DFT-r2SCAN gives ScNi4Si (P63/mmc) a formation energy of -0.46 eV per atom.
r2SCAN+rVV10 predicts that Sr2In2Ta3O10 (I4/mmm) has a formation energy of -2.88 eV per atom.
r2SCAN+rVV10 predicts that LaGaSb2 (Cmcm) has a density of 6.69 g/cm³, an energy above competing phases of 17 meV/atom, a cohesive energy of 4.06 eV/atom and a states at Fermi level of 0.25 per eV per atom.
DFT-r2SCAN predicts that W4CoIr3 (Pmm2) has a bulk modulus of 322 GPa.
r2SCAN+rVV10 predicts that NH4Mo3S6·NH3 (P1) has a largest atomic moment of 0.45 μB, a magnetisation of 0.00 T and a lead of parallel spins over the best other order of -10 meV per magnetic atom.
DFT-r2SCAN gives Mg2Ti3N2 (P63/mmc) a shear modulus of 73 GPa and a Young's modulus of 180 GPa.
DFT-r2SCAN predicts that Hf7SnO15 (P21) has a calculated band gap of 2.23 eV.
DFT-r2SCAN predicts that K3W5O15 (P4/mbm) has a shear modulus of 124 GPa and a Young's modulus of 311 GPa.
DFT-HSE06 gives Ba3Bi2Al2O3 (R32) a calculated least direct gap of 2.10 eV and a calculated band gap with spin-orbit coupling of 1.50 eV.
DFT-r2SCAN gives CsSc2Zr14Ga4Si10Sb2 (Cmmm) an energy above competing phases of 30 meV/atom, a cohesive energy of 5.49 eV/atom and a states at Fermi level of 0.43 per eV per atom.
G0W0 with spin-orbit coupling gives GeAs2O7 (P1) a calculated band gap of 5.55 eV.
r2SCAN+rVV10, at 300 K with vibrations predicts that Cs4In3AlSi2P8 (P21212) has a volume at 300 K with vibrations by r2SCAN of 28.15 Å³ per atom.
r2SCAN+rVV10 predicts that TlSe-type InTe has a bulk modulus of 25 GPa. Experimentally, it has a bulk modulus of 28.7 GPa (high-pressure diffraction).
DFT-r2SCAN gives Mg3ZnO4 (I4/mmm) a density of 4.46 g/cm³ and a cohesive energy of 4.86 eV/atom.
DFT-HSE06 predicts that GdLuGaAlO6 (I41/a) has an electronic permittivity of 3.58, a lowest optical vibration at Γ of 64 cm⁻¹ and a highest vibration at Γ, with the longitudinal shift of 795 cm⁻¹.
DFT-r2SCAN gives Sr6Hf4Ti5O24 (Cm) a density of 6.24 g/cm³, an energy above competing phases of 31 meV/atom and a cohesive energy of 6.81 eV/atom.
band alignment in G0W0 (on r2SCAN's bands) predicts that a (001)-oriented surface of AgIn5Te4Se4 (P-42m) has an ionisation energy by G0W0 of 5.78 eV and an electron affinity by G0W0 at the most stable face of 4.84 eV.
DFT-HSE06 gives CsLiMg2Te3 (P2221) a calculated band gap of 2.94 eV.
the study of doping limits (r2SCAN+rVV10, against HSE06's band edges) gives Rb3InSb2 (Ibam) a n-type doping limit below the conduction-band bottom of -0.11 eV.
an estimate of Ce³⁺'s light (r2SCAN+U ΔSCF and a learned potential's force constants) predicts that CaLa5Si12ON21 (P1) has an estimated Stokes shift of Ce³⁺ of 0.38 eV and an estimated width of each of Ce³⁺'s two emission bands at 300 K of 264 meV.
DFT-r2SCAN predicts that HfRuTe (F-43m) has a bulk modulus of 157 GPa.
r2SCAN+rVV10 predicts that the (001) surface of CsLiAl4Sb2Te4 (P1) has a semilocal electron affinity of 0.28 eV and a semilocal ionisation energy of 1.81 eV.
r2SCAN+rVV10 gives GeSi2O6 (P42/mnm) a density of 5.03 g/cm³, an energy above competing phases of 82 meV/atom and a cohesive energy of 5.98 eV/atom.
DFT-r2SCAN gives SrO2 (Pna21) a magnetic moment of 0.00 μB per atom.